DFT results

[GGA-PBEsol] CdZnSi2P4 (I-4), Ga substituting for Zn, 1 in 5: calculated widest gap in the density of states around EF = 1.329 eV, calculated energy of the lowest unoccupied state relative to the highest occupied state = 0.000 eV
[LAK] ordered Y2Se0.5S1.5Te (C2): reciprocal of the direction-averaged inverse hole effective mass = 0.491 m_0
[HSE] Fe6Co, (11-20) film, ~10 Å thick ({321} of the parent cubic lattice), outermost Fe replaced by Al: near-Fermi-level density of states (DOS, window half-width ≈ 0.2 eV) = 0.329 states/eV per atom, spin polarization around the Fermi energy = -22.91 %, max. atomic spin moment ms = 3.054 μ_B
[MEAM (force field)] Co2Ni (I41/amd): lowest q = 0 optical phonon frequency ν_opt (minus sign if imaginary) = 103.6 cm^-1
[HISS] PbSnSSe (Cm), (010) surface, 8.5 Å film: calculated Eg^dir = 1.836 eV
[HISS] (001) CrRh2Te4 surface (C2/m), film thickness 17.8 Å: near-Fermi-level density of states (DOS, window half-width ≈ 0.2 eV) = 0.233 states/eV per atom, spin polarization around the Fermi energy = 45.24 %, max. atomic spin moment ms = 3.684 μ_B
[GGA-PBEsol] Y7RuO12 (P-1), far pair: total magnetization of the cell = 2 μ_B, max. atomic spin moment ms = 0.695 μ_B
[r²SCAN+D3(BJ)] GaAlBAs3 (Imm2), (100) surface, 9.4 Å film: CBM depth below vacuum = 4.8 eV
[PBEsol+DMFT] Ba2CaRuO6 (Fm-3m), Ta substituting for Ca, 1 in 4 (remark: not the ground state): largest long-lived d-shell local moment in the paramagnetic state = 2.104 μ_B, maximum instantaneous local moment of a d shell = 2.492 μ_B
[BEEF-vdW] Pt2Ni3Al5 (P4/mmm), (101) surface, 8.7 Å film (remark: doubtful: it includes the strain energy of another functional's geometry): surface energy per unit area = 2.0 J/m^2
[GGA-PBEsol] (110) VSnS4 surface (Imma), film thickness 9.8 Å: near-Fermi-level density of states (DOS, window half-width ≈ 0.2 eV) = 0.337 states/eV per atom, max. atomic spin moment ms = 1.035 μ_B
[TASK] Hf3PtS8 (P2/m), sheet, number of layers: 1: CBM depth below vacuum = 4.9 eV
[HSE] Sr2Mg3Ag2 (C2/m): near-Fermi-level density of states (DOS, window half-width ≈ 0.4 eV) = 0.448 states/eV per atom
[DFT-LDA] MgSc2In (P4/mmm), substitutional mercury on the indium site, site fraction 1/8: near-Fermi-level density of states (DOS, window half-width ≈ 0.4 eV) = 0.932 states/eV per atom
[rev-vdW-DF2] ZrTiGe (I4/mmm), substitutional hafnium on the titanium site, site fraction 1/10 (remark: doubtful: it includes the strain energy of another functional's geometry): substitution energy = 0.3 eV
[HSE] YB6 (Pm-3m), substitutional gadolinium on the yttrium site, site fraction 1/8: substitution energy = -0.1 eV
[HSE] CsRbSnI6 (F-43m): calculated widest gap in the density of states around EF = 2.040 eV, calculated energy of the lowest unoccupied state relative to the highest occupied state = 0.938 eV
[GGA-PBEsol] (110) VRuGa surface (I4mm), film thickness 10.6 Å: E_vac − EF = 4.7 eV
[r²SCAN] Fe4CoSi, (101) film, slab thickness of about 11 Å, indexed in the ordered cell, Fe atoms nearest the surface replaced with Mn: magnetization M = 2.2 μB/atom
[mBEEF] ordered Sn0.5Si0.4Ge0.1 (Cm) (remark: doubtful: it includes the strain energy of another functional's geometry): formation energy per atom = 0.2 eV atom⁻¹
[r²SCAN] Ru7IrSi8 (Fmmm), neutral iridium-on-silicon antisite defect (next to 1 Ir, 7 Ru and 6 Si), supercell size: 32 atoms (remark: doubtful): near-Fermi-level density of states (DOS, window half-width ≈ 0.4 eV) = 0.385 states/eV per atom
[SOGGA] YNbSi (P4/nmm), (100) surface, 11.9 Å film: E_vac − EF = 3.6 eV
[HSE12] Ni6AuZn5 (P2/m): near-Fermi-level density of states (DOS, window half-width ≈ 0.4 eV) = 0.221 states/eV per atom
[HSE] Ni2AgSi (P4/mmm), (110) surface, 5.8 Å film: calculated energy band gap = 0.0 eV
[HSE] Ca2Ni2Ge, (100) film, about 9 Å thick (on the ordered crystal's own axes) (remark: doubtful): near-Fermi-level density of states (DOS, window half-width ≈ 0.2 eV) = 0.456 states/eV per atom
[HSE] ordered GaP0.4As0.6 (Imm2): calculated energy band gap = 1.9 eV [measured: GaP0.4As0.6 (alloy, F-43m): band gap = 1.91 eV (300 K)]
[PET-OMat-S (machine-learned potential)] Hf2Zr5C7 (R-3m), neutral C vacancy (site 2 of 4), 42-atom cell, from the pure elements: formation enthalpy = 0.9 eV
[HSE12s] (001) GdNi4As2 surface (P42/mnm), film thickness 9.3 Å: magnetization M = 1.5 μB/atom
[WC] MgPb4Se5 (C2/m): effective mass of electrons = 0.19 m_0
[GGA-PBEsol] EuIn4, (110) film, about 9 Å thick, with Tl for the outermost In: magnetization M = 1.4 μB/atom
[GGA-PBEsol] Ba2LaRuO6 (R-3), neutral oxygen monovacancy, supercell size: 30 atoms (remark: not the ground state): total magnetization of the cell = 7 μ_B, max. atomic spin moment ms = 1.424 μ_B
[HSE] Li2ZnSiS4 (I-4): formation energy per atom = -1.1 eV atom⁻¹